Computed values

vaterite-type gadolinium borate [C2/c] by DFT (r2SCAN) => first-order pressure coefficient of the electronic gap 32.0 meV/GPa, calculated bandgap volume deformation potential αV -5.40 eV, calculated derivative of the smallest direct gap with respect to ln V -5.55 eV, volume dependence of the magnetic moment, ∂ln m/∂ln V 0.02, B 169 GPa [expt.: GdBO3 (monoclinic pseudo-vaterite, C2/c): bulk modulus 170 GPa (nanostructure, 300 K, synchrotron powder XRD in diamond anvil cell)]
KSr3IrO6 [R-3c] by DFT (r2SCAN) => largest local spin moment inside an integration sphere 0.84 Bohr magnetons, average spin splitting in the highest 1 eV of occupied states 0.003 eV, average spin splitting in the lowest 1 eV of unoccupied states 0.004 eV, ΔE (lowest non-altermagnetic order minus lowest altermagnetic order) 4.5 meV per magnetic atom
TiW7 [Im-3m] by DFT (r2SCAN) => average partial charge on titanium by Bader partitioning 1.27 e, average partial charge on tungsten by Bader partitioning -0.18 e
BaSnVF6 [P1] by r²SCAN+U => G 17.4 GPa, elastic modulus 45.8 GPa, Poisson ratio (ν) 0.31, D_calc 5.08 g/cm3, B 34.1 GPa, elastic anisotropy (universal index) 2.0
Mg4HfPt5 [P4/mmm] by DFT (r2SCAN) => ⟨V_Bader⟩(Mg) 5.2 Å^3, ⟨V_Bader⟩(Hf) 12.2 Å^3, ⟨V_Bader⟩(Pt) 25.7 Å^3
MgPd6Pt2 [P4_2/mnm] by DFT (r2SCAN) => Pd 4d orbital occupancy per atom 9.3, Pd 4d-band center vs. EF (occupied states) -2.66 eV, Pt 5d orbital occupancy per atom 9.1, Pt 5d-band center vs. EF (occupied states) -2.89 eV
CoSbO2Br [P2_1/m] by r²SCAN+U+rVV10 => atomic volume 16.8 Å³/atom
CaCo2GeC [Cmcm] by DFT (r2SCAN) => electric field gradient Vzz at C -3.31 ×10²¹ V/m², asymmetry parameter η of the C EFG tensor 0.32